Formula & Symmetry & System & observed & Theory & Remark & Volume [A^3/atom] \\
\hline
ScYSi$_2$O$_7$ & #5 & ε$_{biax}$ = +0.8% in the (100) plane & - & PET-OMAD-S (machine-learned potential) & - & 12 \\
LiCoAl2 & Fm-3m & - & - & DFT-r2SCAN & - & 12 \\
GaSb (gallium antimonide) & - & - & - & DFT-PBE & - & 30 \\
alpha-B$_6$O & - & [1-100] axis strained uniaxially by +1.6% & unstrained B6O (R-3m): volume 7.37 Å³/atom (diffraction) & r²SCAN+rVV10 & - & 7 \\
PbMnSTe & #160 & - & - & MACE-MPA-0 (machine-learned potential) & not the ground state; doubtful: it relaxed to a cell whose proportions differ from the given one's by over 8% & 25 \\
Na3LiS4 & P-6m2 & -1% uniaxial strain along [0001] & - & PET-MAD-S 1.6 (machine-learned potential) & - & 21 \\
beta-Si$_3$N$_4$ & - & P63/m starting geometry & volume 10.40 Å³/atom (295 K, diffraction) & DFT-PBE & - & 11 \\
InAlO$_3$ (indium aluminum oxide) & #194 & ε$_{biax}$ = +1% in the (0001) plane & - & MACE-MPA-0 (machine-learned potential) & - & 11 \\
ordered Ga$_{0.5}$Al$_{0.5}$Sb & #156 & - & - & DFT-r2SCAN & - & 29 \\
Sr2ZrTiO6 & I4/m & - & - & DFT-PBE & - & 13 \\
ZrNbN$_2$ (zirconium niobium nitride) & #187 & ε$_{biax}$ = +3% in the (0001) plane & - & SevenNet-l3i5 (machine-learned potential) & - & 12 \\
ZnSnP$_2$ (zinc tin phosphide) & #39 & - & - & SevenNet-0+D3(BJ) (machine-learned potential) & - & 22 \\
Hf5NbC6 & C2/m & -1.2% biaxial strain in the (001) plane & - & DFT-r2SCAN & - & 12 \\
CdTe (cadmium telluride) & - & - & volume 34.01 Å³/atom (diffraction) & DFT-PBEsol & - & 34 \\
ordered Sn$_{0.125}$Si$_{0.875}$ & #160 & - & - & GFN1-xTB (tight binding) & - & 23 \\
ordered Ga$_{0.5}$In$_{0.5}$N & #31 & ordered Pm structure with 50% unlike-atom pairs & - & GFN1-xTB (tight binding) & - & 15 \\
Cd$_2$PtZn intermetallic & #123 & ε$_{biax}$ = -2.4% in the (001) plane & - & MACE-MPA-0 (machine-learned potential) & - & 18 \\
SrRu$_2$As$_2$ (strontium ruthenium arsenide) & #139 & [100] axis strained uniaxially by -1% & - & DFT-PBEsol & - & 19 \\
HgSiBi$_2$ & #156 & - & - & DFT-PBEsol & - & 34 \\
InTi$_2$N MAX phase & - & [0001] axis strained uniaxially by -1.5% & - & DFT (LDA) & - & 14 \\
Hg4SSe2Te & P3m1 & - & - & DFT (LDA) & - & 29 \\
BiSc$_2$InN$_4$ (bismuth scandium indium nitride) & #123 & ε$_{biax}$ = +2% in the (001) plane & - & PET-OMat-S (machine-learned potential) & - & 14 \\
ordered Sn$_{0.6}$Ge$_{0.3}$Si$_{0.1}$ & #160 & ε$_{biax}$ = -0.8% in the (0001) plane & - & DFT-PBE & - & 31 \\
MoSTe & #160 & [1-100] axis strained uniaxially by +1% & - & PET-OMat-S+D3(BJ) (machine-learned potential) & - & 20 \\